DFT results

| Compound | Symmetry | System | experiment | Theory | Remark | Net moment [μB per atom] |
|---|---|---|---|---|---|---|
| orthorhombic Nb1 Se4 V1 | Pmma, orthorhombic | - | - | HSE06 | - | 0.33 |
| rhombohedral Co3 Cu1 Ni1 | R3m, rhombohedral | uniaxial [0001] strain of -1.6% | - | PBEsol | - | 1.10 |
| orthorhombic Cr1 Nb1 S4 | Cmmm, orthorhombic | spins antiparallel between neighbouring (001) planes | - | revPBE | - | 0.00 |
| Ta4Co6RhCu | Cm | at 1.5 GPa | - | PBEsol | - | 0.18 |
| K2MnF6 | P63mc | - | - | r2SCAN | - | 0.33 |
| triclinic Mn1 Na1 O2 | P-1, triclinic | under 4.5 GPa | - | PBE | - | 0.00 |
| tetragonal Co5 Fe4 O16 Zn3 | P-4m2, tetragonal | - | - | PBE+U | - | 0.61 |
| PtFe | Pm-3m | on the lattice of CoFe | unstrained PtFe (P4/mmm): saturation moment per atom = 1.7 μB (magnetization) | PBE | - | 1.45 |
| orthorhombic Nb1 O6 Ti2 | C222, orthorhombic | - | - | PBE | - | 0.10 |
| trigonal Hf3 S2 Se8 V2 | P3m1, trigonal | - | - | PBE+D3(BJ) | - | 0.14 |
| tetragonal Co3 Fe1 Mn1 Ni3 | P4mm, tetragonal | - | - | r2SCAN+rVV10 | - | 1.73 |
| CoTi2O4 | Fd-3m | on the lattice of CoCr2O4 | - | r2SCAN | - | 0.15 |
| Ca3VO4 | Pm-3m | - | - | revPBE | - | 0.00 |
| trigonal C3 Cr1 Hf1 W1 | P3m1, trigonal | - | - | PBEsol | - | 0.31 |
| orthorhombic Al4 Cr2 O9 | Pbam, orthorhombic | - | - | PBE+U | - | 0.40 |
| cobalt blue (CoAl2O4) | - | - | - | HSE06 | not the ground state | 0.43 |